Simulation summary

Within DFT (PBEsol), ordered Mg0.5Cd0.5Se in #156 is found to have a volume of 27 Å³/atom. Within DFT (PBE), MoWCSi in #156 is found to have a density of states within about 0.2 eV of the Fermi level of 0.345 states/eV per atom and a mean Fermi velocity of 4.417 10⁵ m/s. Within DFT (PBEsol), TaMo3 in P4/mmm is found to have a resistivity from phonons at 300 K (in the basal plane) of 4.372 μΩ cm, a resistivity from phonons at 300 K (along c) of 4.394 μΩ cm, an electron-phonon coupling constant λ of 0.259 and an electrons' mean free path at 300 K of 18.60 nm. Within r2SCAN meta-GGA, Al2CuAg in #187 (remark: doubtful: it includes the strain energy of another functional's geometry) is found to have a formation energy of -0.1 eV/atom. Within DFT (PBEsol), CSi7 in #115 is found to have a density of states within about 0.2 eV of the Fermi level of 0.057 states/eV per atom, a shear modulus (Hill average) of 65.88 GPa, a Young's modulus (Hill average) of 164.2 GPa, an elastic constant C11 of 191.2 GPa, an elastic constant C12 of 57.12 GPa and an elastic constant C13 of 72.96 GPa. Within DFT (PBEsol), zinc-blende BP in F-43m (-0.75% uniaxial strain along [111]) is found to have a longitudinal speed of sound in a polycrystal of 11.41 km/s, a transverse speed of sound in a polycrystal of 7.391 km/s and an elastic Debye temperature of 1071 K. In experiments on unstrained BP (F-43m), the Debye temperature is 985 K. NbTiC2 in #164 was studied in DFT (PBEsol), where its phonon-limited resistivity at 300 K equals 45 μΩ cm. Within DFT (PBEsol), γ-magnesium orthogermanate is found to have a mean electron effective mass of 0.33 m_e. Within PET-OMAD-S (machine-learned potential), zinc tin antimonide in #122 is found to have an elastic constant C44 of 27.33 GPa, a Poisson's ratio (Hill average) of 0.298, a longitudinal speed of sound in a polycrystal of 3.520 km/s, a transverse speed of sound in a polycrystal of 1.887 km/s and an elastic Debye temperature of 199.8 K. Experimentally, it has a longitudinal speed of sound of 4.03 km/s (corrected for porosity, at room temperature, by ultrasonic pulse echo, on a sintered polycrystal of 85% density), a transverse speed of sound of 2.302 km/s (polycrystal, 295 K, ultrasonic pulse echo) and a Debye temperature of 243 K (polycrystal, from elastic constants, from pulse-echo speeds of sound extrapolated to zero porosity). Within EAM (force field), Al2AgTi in #123 (remark: doubtful: it relaxed to a cell whose proportions differ from the given one's by over 8%) is found to have an elastic constant C44 of 27.77 GPa, a Poisson's ratio (Hill average) of 0.378, a longitudinal speed of sound in a polycrystal of 4.735 km/s, a transverse speed of sound in a polycrystal of 2.099 km/s and an elastic Debye temperature of 272.9 K. AuGa2 in Fm-3m was studied in r2SCAN meta-GGA, where its phonon-limited resistivity at 300 K equals 10 μΩ cm. When it is measured, the resistivity is 12.9 μΩ cm (293 K, quoted from Jan and Pearson). ZnAg2Ge in #216 (with the lattice vectors of Li2ZnGe) was studied in PBEsol+D3(BJ), where its density of states within about 0.2 eV of the Fermi level equals 0.403 states/eV per atom and its mean Fermi velocity equals 7.180 10⁵ m/s. Within DFT-LDA, sodium iodide in #225 is found to have a hole mass (harmonic mean over directions) of 0.709 m_e. SnGe in F-43m (-3% biaxial strain in the (001) plane) was studied in r2SCAN meta-GGA, where its density equals 5.728 g/cm³, its mean distance to the nearest neighbour equals 2.623 Å, its shortest distance from Sn to its first shell of neighbours equals 2.623 Å, its longest distance from Sn to its first shell of neighbours equals 2.623 Å and its strain normal to the (001) plane equals 2.493 %. Within GW (G₀W₀@PBE), hexagonal La2O3 in P-3m1 is found to have a computed band gap of 5.4 eV. In the lab, it shows a band gap of 5.5 eV (optical edge). Within PBE+rVV10L, VMoSi in F-43m is found to have a formation energy of 0.4 eV/atom.